Computed values

- InVSe4 (indium vanadium selenide) (Pmn21, no. 31), -1.6% biaxial strain parallel to (001): PBE+D3(BJ) lattice constant a 3.409 Å, lattice constant b 6.630 Å, lattice constant c 11.47 Å, density 6.170 g/cm³, mean distance to the nearest neighbour 2.506 Å, shortest distance from V to its first shell of neighbours 2.388 Å
- Cs2Pb2Cl3Br3 (P-4m2, no. 115): PBEsol lattice constant a 5.748 Å, lattice constant c 11.52 Å, density 4.478 g/cm³, mean distance to the nearest neighbour 3.087 Å
- HfSnS4 (hafnium tin sulfide) (Imma, no. 74): PBE lattice constant a 7.335 Å, lattice constant b 7.440 Å, lattice constant c 10.63 Å, density 4.871 g/cm³, mean distance to the nearest neighbour 2.571 Å, shortest distance from Sn to its first shell of neighbours 2.587 Å
- ordered Cd0.5Zn0.5Te (P3m1, no. 156): PBEsol lattice constant a 4.419 Å, lattice constant c 21.98 Å, density 5.802 g/cm³, mean distance to the nearest neighbour 2.696 Å
- SnMgSiGeN4 (Cm, no. 8), -1% biaxial strain parallel to (001): r2SCAN lattice constant a 8.692 Å, lattice constant b 5.435 Å, lattice constant c 5.022 Å, density 4.992 g/cm³, mean distance to the nearest neighbour 1.841 Å, shortest distance from Mg to its first shell of neighbours 2.077 Å
- PtCoOSe (R3m, no. 160): PBE lattice constant a 3.139 Å, lattice constant c 20.00 Å, density 10.19 g/cm³, mean distance to the nearest neighbour 2.075 Å, shortest distance from Co to its first shell of neighbours 2.059 Å, longest distance from Co to its first shell of neighbours 2.245 Å
- Gd-Co-Sn compound Gd3Co2Sn7 (P-1, no. 2): PBE+U lattice constant a 4.531 Å, lattice constant b 4.564 Å, lattice constant c 13.87 Å
- W2MoO9 (tungsten molybdenum oxide) (P-3m1, no. 164), -1.2% biaxial strain parallel to (11-20): PBEsol lattice constant a 5.342 Å, lattice constant c 6.505 Å, density 6.209 g/cm³, mean distance to the nearest neighbour 1.878 Å, shortest distance from O to its first shell of neighbours 1.844 Å, longest distance from O to its first shell of neighbours 1.914 Å
- In6AlAs5Sb2 (Cm), -0.5% uniaxial strain along [010]: PBEsol lattice constant a 14.46 Å, lattice constant b 4.329 Å, lattice constant c 13.06 Å, density 5.448 g/cm³, mean distance to the nearest neighbour 2.615 Å, shortest distance from Sb to its first shell of neighbours 2.670 Å
- Pb2BiVO6 (P4/mmm): PBEsol (remark: not the ground state) lattice constant a 4.157 Å, lattice constant c 8.117 Å, density 9.120 g/cm³, mean distance to the nearest neighbour 2.116 Å, shortest distance from V to its first shell of neighbours 1.788 Å, longest distance from V to its first shell of neighbours 1.788 Å
- SrTiO3 (strontium titanium oxide) (Amm2, no. 38), ε_[100] = +0.8%, uniaxial: PBEsol lattice constant a 3.924 Å, lattice constant b 5.502 Å, lattice constant c 5.505 Å, density 5.128 g/cm³, mean distance to the nearest neighbour 2.079 Å, mean transverse strain -0.217 %; vs experiment: unstrained SrTiO3 (Pm-3m): density 5.13 g/cm³ (specific gravity)
- In4Al2P5Sb (Pm, no. 6), ε_[001] = -1.5%, uniaxial: PBEsol lattice constant a 7.198 Å, lattice constant b 4.138 Å, lattice constant c 9.953 Å, density 4.424 g/cm³, mean distance to the nearest neighbour 2.458 Å, shortest distance from Sb to its first shell of neighbours 2.613 Å
- cubic spinel CuCr2O4, +1.5% biaxial strain parallel to (111): PBE lattice constant a 8.417 Å, density 5.161 g/cm³, mean distance to the nearest neighbour 1.992 Å, shortest distance from Cu to its first shell of neighbours 2.019 Å, longest distance from Cu to its first shell of neighbours 2.034 Å, strain normal to the (111) plane -1.404 %; vs experiment: unstrained CuCr2O4 (spinel, Fd-3m): a = 8.35 Å; unstrained CuCr2O4 (tetragonal, I41/amd): density 5.4 g/cm³ (298 K)
- Ca2Mg2OF6 (Pmmn, no. 59): PBEsol lattice constant a 7.019 Å, lattice constant b 7.441 Å, lattice constant c 5.197 Å, density 3.166 g/cm³, mean distance to the nearest neighbour 2.079 Å
- bcc Mo: PBE lattice constant a 3.162 Å, density 10.07 g/cm³, mean distance to the nearest neighbour 2.739 Å; vs experiment: a = 3.147 Å (body-centred cubic), density 10.2 g/cm³ (cubic)
- Al3PAs2 (I-4m2, no. 119): PBE lattice constant a 4.001 Å, lattice constant c 16.95 Å, density 3.205 g/cm³, mean distance to the nearest neighbour 2.439 Å, shortest distance from P to its first shell of neighbours 2.409 Å, longest distance from P to its first shell of neighbours 2.409 Å